DFT results

- TaReS2Te2 (Imm2), (110) surface, 5.1 Å film: r2SCAN E$_{vac}$ − E$_{CBM}$ 4.87 eV
- Ga$_{2}$AlP$_{2}$Sb (P3m1, no. 156): PBE volume 23.8 A^3/atom
- Si$_{4}$CGe$_{3}$ (Cm, no. 8), neutral Si vacancy defect (site 1 of 4), 32-atom supercell, referenced to the pure elements: r2SCAN formation enthalpy 1.86 eV
- Cs$_{2}$PbSnBr$_{6}$ (P4/mmm, no. 123): revPBE+D3(BJ) E$_{f}$ -1.73 eV per atom
- cotunnite-type BaBr$_{2}$, Se dopant on a Br site (3-fold site), substitution level 1/16: PBEsol M$_{tot}$ per cell 0.999 μ_B, largest local magnetic moment (spin contribution) 0.466 μ_B
- CoPt (Pmma, no. 51): MEAM (force field) shear modulus (VRH average) 75.75 GPa, polycrystalline Young's modulus (Hill) 204.3 GPa, Poisson's ratio (Hill) 0.348, aggregate compressional wave velocity V$_{P}$ 4.569 km/s, transverse sound velocity v$_{t}$ of the polycrystalline aggregate 2.203 km/s, θ$_{D}$ from the mean sound velocity 309.6 K; vs lab value: CoPt (phase not stated): Young's modulus 196.13 GPa (tempered after quenching, partly ordered)
- CoNiCu(100) surface (I4mm, no. 107), film 3.7 angstroms in thickness: PBEsol E$_{surf}$ 2.52 J/m2
- anti-CdCl2-type Cs$_{2}$O(11$\bar{2}$0) surface (R$\bar{3}$m, no. 166), film 4.1 angstroms in thickness: r2SCAN E$_{surf}$ 0.17 J/m2
- rock-salt LiCl (Fm-3m): HSE06@PBE calculated direct band gap 7.834 eV; vs lab value: band gap 9.5 eV (rock-salt, approximate)
- TiNiSi$_{2}$ (Pmmn, no. 59), neutral antisite Ti on the Ni sublattice, 32-atom supercell, referenced to the pure elements: PBE (remark: doubtful: it includes the strain energy of another functional's geometry) formation enthalpy 0.66 eV
- FeB-type TiSi (Pnma), (100) surface, 6.5 Å film: vdW-DF-C09 (remark: doubtful) electronic DOS in a window of about ±0.2 eV centered on the Fermi energy 0.569 states/eV per atom
- Fe2CoNi (Pmmm), (110) surface, 4.1 Å film: PBE E$_{surf}$ 2.02 J/m2
- In2TeSe, sheet: WC (remark: doubtful) IP 5.37 eV
- Co, (0001) film, about 14 Å thick, with Ag for the outermost Co: vdW-DF-C09 work function Φ 4.94 eV
- TiFeCo$_{2}$ (Fm$\bar{3}$m, no. 225): PBE E$_{f}$ -0.23 eV per atom
- WMoGeSi3 (P4mm): PW91 electronic DOS in a window of about ±0.2 eV centered on the Fermi energy 0.110 states/eV per atom
- NaCrSe2 (R-3m), (11-20) surface, 5.6 Å film: PBEsol largest local magnetic moment (spin contribution) 2.874 μ_B
- AgIn$_{2}$(10$\bar{1}$1) surface (P$\bar{3}$m1, no. 164), film 5.4 angstroms in thickness: PBE E$_{surf}$ 0.50 J/m2
- Ti$_{2}$MoCo$_{2}$Si$_{3}$ (Cmcm, no. 63): SevenNet-l3i5 (machine-learned potential) E$_{f}$ -0.77 eV per atom
- TiCrSe$_{2}$(11$\bar{2}$0) surface (P$\bar{3}$m1, no. 164), film 3.6 angstroms in thickness: LDA N(E$_{F}$) 0.822 states/eV per atom, degree of spin polarisation around E$_{F}$ -2.56 %, largest local magnetic moment (spin contribution) 3.152 μ_B
- AgSbTe2 (R-3m), neutral Te-on-Ag antisite, 28-atom cell: PBEsol electronic DOS in a window of about ±0.4 eV centered on the Fermi energy 0.359 states/eV per atom
- PbSnSTe(11$\bar{2}$0) surface (R3m, no. 160), film 4.4 angstroms in thickness: HSE06 IP 5.10 eV
- BiInSe$_{3}$ (R3m, no. 160), 2D sheet, 1L: revPBE+D3(BJ) calculated band-gap energy 1.31 eV; vs lab value: BiInSe3 (alloy, R-3m): band gap 0.85 eV (film, optical)
- orthorhombic Ag$_{3}$Sn(001) surface, film 5.3 angstroms in thickness: PBE E$_{surf}$ 0.55 J/m2